First-principles data

CuGa (space group P6/mmm) was studied in DFT-r2SCAN, where its mean atomic volume equals 15.0 Å³/atom.
Within DFT-r2SCAN, tetragonal Ba2YCu3O6 (space group P4/mmm) is found to have a magnetic moment of 0.00 μB per atom.
Within r2SCAN+rVV10, KCl·H2O (space group Pmma) is found to have a mean atomic volume of 18.1 Å³/atom.
Within r2SCAN+rVV10, the (001) face of LaRhH (space group Cmcm) is found to have a surface formation energy of 0.45 J/m2.
spinel CdAl2S4 (space group Fd-3m) was studied in DFT-HSE06, where its calculated energy band gap equals 3.54 eV. As measured, CdAl2S4 (I-4) has a band gap of 3.94 eV (single crystal, 85 K, transmittance and reflectance).
WS2:Nb (N_Nb = 10^20.55 cm⁻³, T_growth = 1100 °C, anion share = 1) was studied in r2SCAN (remark: in holes, at the solubility limit), where its log10 of the doping limit per cubic centimeter equals 20.70.
Cu2RhSn (space group F-43m) was studied in DFT-r2SCAN, where its mean atomic volume equals 14.4 Å³/atom.
The (001) surface of LaAg3O6 (space group C2/m) was studied in r2SCAN+rVV10, where its surface formation energy equals 0.47 J/m2.
Within DFT-HSE06, YAlGeO5 (space group Pbam) is found to have a calculated minimum direct energy gap of 5.95 eV.
trirutile-type MgTa2O6 was studied in DFT-r2SCAN, where its density ρ equals 7.81 g/cm³ and its cohesive energy equals 6.99 eV per atom.
Within PBEsol, Si: the Si(001) surface with 1 B, 1 Cl and 2 H added, structure cf9cce is found to have an energy relative to the initial configuration of -3.71 eV.
La2Cu2In (space group P4/mbm) was studied in DFT-r2SCAN, where its mean atomic volume equals 24.3 Å³/atom. Experimentally, it has a volume of 24.39 Å³/atom (diffraction).
BaCI (space group P21/c) was studied in rev-vdW-DF2, where its density ρ equals 4.25 g/cm³ and its ΔE vs. competing phases equals 128 meV/atom.
Within r2SCAN+rVV10 with independent particles and HSE06's gap, at long wavelengths, rhombohedral CsGeCl3 (gap: HSE06, wavelength: 589, thickness: 500) is found to have a n(0) (IPA) of 2.01 and an IPA birefringence Δn(0) in the static limit of 0.039.
LaNi2Si2 (space group I4/mmm) was studied in r2SCAN+rVV10, where its calculated energy band gap equals 0.00 eV.
Within DFT-r2SCAN, Y2BrF5 (space group P2_1/c) is found to have a mean atomic volume of 15.2 Å³/atom.